Volume: theory against experiment

UAuGe (P63/mmc). Calculations give 22.16 Å³/atom with r2SCAN. Measurements give 21.16 Å³/atom (diffraction).

RbPO3 (P21/c). Calculations give 17.64 Å³/atom with PBE, 16.06 Å³/atom with r2SCAN+rVV10, 16.59 Å³/atom with r2SCAN, 17.14 Å³/atom with HSE06, 17.74 Å³/atom with MACE-MPA-0 (machine-learned potential), 16.28 Å³/atom with r2SCAN+D3(BJ)-ATM and 16.56 Å³/atom with PBEsol. Experiment gives 16.50 Å³/atom (diffraction).

Mg5(CO3)4(OH)2·4H2O (P21/c). Calculations give 9.12 Å³/atom with r2SCAN+rVV10. Measurements give 9.33 Å³/atom (diffraction).

Fe2TiO5 (Cmcm). Calculations give 11.25 Å³/atom with PBEsol, 11.05 Å³/atom with rigid-ion Morse (force field), 11.33 Å³/atom with HSE06, 11.83 Å³/atom with CHGNet 0.3.0 (machine-learned potential), 11.34 Å³/atom with r2SCAN, 11.78 Å³/atom with PBE+U, 11.57 Å³/atom with PBE and 11.38 Å³/atom with r2SCAN+U+rVV10. Measurements give 11.32 Å³/atom (diffraction).